Simulation summary

Task: estimate the PBE0 result for chalcopyrite-type ZnSiP2.
Answer: computed bandgap 2.67 eV
Experimentally, it has a band gap of 2.1 eV (chalcopyrite, earlier experiments on single crystals).

Q: What does CAM-B3LYP give for Na3VB6O13 (P212121) (on the r2SCAN structure)?
A: The computed bandgap is 8.44 eV.

Task: estimate the r2SCAN+D3 result for LiBH4 (Pnma).
Answer: computed bandgap 7.47 eV

Q: What does PBE0 give for cubic KTaO3 (Pm-3m) (at the r²SCAN equilibrium geometry)?
A: The computed bandgap is 4.32 eV.
In the lab, KTaO3 (Pm-3m) shows a band gap of 3.5 eV (n-type).

Q: What does DFT-PBEsol give for orthorhombic PbB4O7 (Pmn21)?
A: The computed bandgap is 4.16 eV.

Q: What does DFT-r2SCAN give for K2S (Fm-3m)?
A: The computed bandgap is 2.77 eV.

Q: What does B3LYP give for hexagonal perovskite Ba5Ta4O15 (at the r²SCAN equilibrium geometry)?
A: The computed bandgap is 4.90 eV.
As measured, it has a band gap of 3.98 eV (powder, UV-vis diffuse reflectance).

Task: estimate the PBE0 result for ferroelectric Sn2P2S6 (remark: it relaxed far from the starting structure).
Answer: computed bandgap 3.59 eV

Q: What does DD-RSH-CAM with spin-orbit coupling give for alpha-ZrW2O8 (at the r²SCAN equilibrium geometry)?
A: The computed bandgap is 7.16 eV.
When it is measured, the band gap is 4.0 eV.

Q: What does revTPSS give for layered perovskite Sr2TiO4?
A: The computed bandgap is 2.10 eV.
As measured, Sr2TiO4 (I4/mmm) has a band gap of 3.52 eV (powder, 295 K, diffuse reflectance).

Task: estimate the B3LYP result for malayaite (CaSnSiO5).
Answer: computed bandgap 5.39 eV

Task: estimate the B3LYP result for Nowotny chimney-ladder Mn15Si26.
Answer: computed bandgap 0.43 eV
Experimentally, Mn15Si26 (I-42d) has a band gap of 0.7 eV (single crystal, thermal gap, extrapolated to 0 K, corrected for MnSi precipitates, resistivity vs temperature).

Q: What does r2SCAN0 give for antifluorite Na2Se?
A: The computed bandgap is 3.99 eV.

Task: estimate the CAM-B3LYP result for rock salt MnO (Fm-3m) (r2SCAN+U relaxed structure).
Answer: computed bandgap 6.16 eV
As measured, MnO (Fm-3m) has a band gap of 3.6 eV.

Q: What does HISS give for rhombohedral B4C (R-3m) (on the r2SCAN structure)?
A: The computed bandgap is 2.98 eV.
When it is measured, the band gap is 2.09 eV (optical measurements).

Q: What does rev-vdW-DF2 give for hexagonal CaZnOS (P63mc)?
A: The computed bandgap is 2.72 eV.
Experiment gives it a band gap of 3.7 eV (experimental value quoted from Sambrook et al. 2007).

Q: What does HSE06, changed by as much as spin-orbit coupling changes the semilocal one give for chalcopyrite AgInSe2 (r2SCAN+rVV10 optimized structure)?
A: The computed bandgap is 0.89 eV.
As measured, AgInSe2 (I-42d) has a band gap of 1.2 eV (powder, optical band gap).

Task: estimate the HSEsol result for CsLu7Se11 (Cmce).
Answer: computed bandgap 2.21 eV

Q: What does SCAN give for K2NiF4-type Sr2RuO4?
A: The computed bandgap is 0.00 eV.

Q: What does SCAN give for perovskite SmScO3 (remark: 4f levels left out)?
A: The computed bandgap is 5.01 eV.
Experiment gives SmScO3 (Pnma) a band gap of 5.55 eV (film, ellipsometry).

Task: estimate the evGW0 result for Sr2Bi2O5 (Pnma) (on the r2SCAN structure).
Answer: computed bandgap 4.16 eV

Task: estimate the G0W0@HSE06 with spin-orbit coupling result for BaMn2As2 (I4/mmm) (on the r2SCAN structure).
Answer: computed bandgap 1.00 eV
Experimentally, it has a band gap of 0.86 eV (single crystal, infrared transmission).

Q: What does DFT-HSE06 give for orthorhombic Ba2GdInTe5 (Cmc21)?
A: The computed bandgap is 1.40 eV.

Task: estimate the HSE06 with spin-orbit coupling result for tetragonal Cd12Ge17B8O58 (P-4) (at the r²SCAN equilibrium geometry).
Answer: computed bandgap 3.79 eV
In experiments on Cd12Ge17B8O58 (phase not stated), the band gap is 4.27 eV (powder).

Task: estimate the CAM-B3LYP result for monoclinic FePS3 (C2/m) (r2SCAN+rVV10 optimized structure).
Answer: computed bandgap 5.61 eV

Task: estimate the DFT-r2SCAN result for rock salt NaI.
Answer: computed bandgap 4.45 eV
Measurements on NaI (Fm-3m) find a band gap of 5.9 eV (at an uncertain temperature).

Task: estimate the DFT-HSE06 result for orthorhombic HgCl2 (Pnma) (remark: it relaxed far from the starting structure).
Answer: computed bandgap 4.44 eV
In the lab, it shows a band gap of 4.4 eV.

Q: What does CAM-B3LYP give for cubic Gd2O3 (at the r²SCAN equilibrium geometry)?
A: The computed bandgap is 8.23 eV.
Experimentally, it has a band gap of 5.6 eV.

Task: estimate the DFT-HSE06 result for Ag6Mo10O33 (P-1) (remark: it relaxed far from the starting structure).
Answer: computed bandgap 3.52 eV

Q: What does r2SCAN+D3 give for cubic ZnS2 (Pa-3)?
A: The computed bandgap is 1.81 eV.
Experiment gives ZnS2 (Pa-3) a band gap of 2.7 eV.

Q: What does DFT-HSE06 give for monoclinic WCl4 (C2/m)?
A: The computed bandgap is 1.35 eV.

Q: What does DFT-PBEsol give for beta-LiGaO2?
A: The computed bandgap is 3.24 eV.
In the lab, it shows a band gap of 5.6 eV (powder, optical band gap).